1. wurtzite ZnO (space group P63mc), +1% biaxial strain in the (0001) plane: HSE06 calculated band-gap energy 2.5 eV; vs measured: unstrained ZnO (P63mc): band gap = 3.37 eV (300 K)
2. cubic BAs: TPSS calculated band-gap energy 1.2 eV; vs measured: band gap = 1.81 eV (cubic)
3. beta-SrBr₂: HSE06 calculated band-gap energy 5.4 eV
4. Si₂N₂O (space group #36): PBE0 calculated band-gap energy 7.3 eV
5. wurtzite AlN (space group #186): GW (G0W0@PBE) calculated band-gap energy 5.7 eV; vs measured: band gap = 6.2 eV (wurtzite, 300 K, direct)
6. α-cristobalite SiO₂: PBE0@PBE calculated band-gap energy 8.2 eV; vs measured: SiO2 (amorphous): band gap = 8.9 eV (approximate)
7. GaBNP (space group #156): PBEsol calculated band-gap energy 0.4 eV
8. Sr2ZnN2 (space group I4/mmm): GW (G0W0@PBE) calculated band-gap energy 1.7 eV
9. GeSiC₂ (space group #160), +3% biaxial strain in the (0001) plane, other dimensions held: optB88-vdW calculated band-gap energy 0.8 eV
10. α-GeTe, -2% biaxial strain in the (0001) plane: PBEsol (remark: doubtful: the gap is so narrow that the bands may be crossed or inverted) calculated band-gap energy 0.1 eV; vs measured: unstrained GeTe (distorted rock salt, R3m): band gap = 0.6 eV
11. 3R-CuLaO₂: PBE0 calculated band-gap energy 4.5 eV
12. Mg₃NF₃ (space group #221), -1.2% biaxial strain in the (111) plane: GW (G0W0@PBE) calculated band-gap energy 6.6 eV
13. BiNiSc (space group #216), on the lattice of YNiBi: HSE06 calculated band-gap energy 0.3 eV
14. Mg₃Sb₂ (space group #12): PBEsol (remark: doubtful: the gap is so narrow that the bands may be crossed or inverted) calculated band-gap energy 0.1 eV; vs measured: Mg3Sb2 (α, P-3m1): band gap = 0.82 eV (298 K)
15. zinc-blende AlP (space group F-43m), +2% uniaxial strain along [111]: GW (G0W0@PBE) calculated band-gap energy 2.3 eV; vs measured: unstrained AlP (cubic, F-43m): band gap = 2.4 eV (298 K)
16. SbAuPdSn (space group #156): PBEsol calculated band-gap energy 0.0 eV
17. wurtzite BP (space group P63mc), -2.4% biaxial strain in the (11-20) plane: PBE calculated band-gap energy 0.5 eV; vs measured: unstrained BP (F-43m): band gap = 2.0 eV (300 K)
18. Mo₃Ta (space group #123): PBEsol calculated band-gap energy 0.0 eV
19. InScN₂ (space group #115): optB88-vdW calculated band-gap energy 1.3 eV
20. L12 Cu₃Pd (space group #221), -0.8% biaxial strain in the (001) plane: r2SCAN calculated band-gap energy 0.0 eV; vs measured: unstrained Cu3Pd (Fm-3m): band gap = 0 eV (a metal, no gap)
21. Zn₂SeTe (space group #115): GW (G0W0@PBE) calculated band-gap energy 1.8 eV; vs measured: ZnSe0.5Te0.5 (alloy, F-43m): band gap = 2.3 eV
22. zinc-blende CdS (space group #216), +1.5% biaxial strain in the (110) plane: HSE06@PBE calculated band-gap energy 1.9 eV; vs measured: unstrained CdS (sphalerite, F-43m): band gap = 2.42 eV (298 K)
23. NaN₃ (space group #12): PBEsol calculated band-gap energy 3.9 eV
24. V₂C (space group #164), on the lattice of Nb2C: PBE calculated band-gap energy 0.0 eV; vs measured: unstrained VC0.5 (alloy, orthorhombic, Pbcn): band gap = 0 eV (a metal, no gap)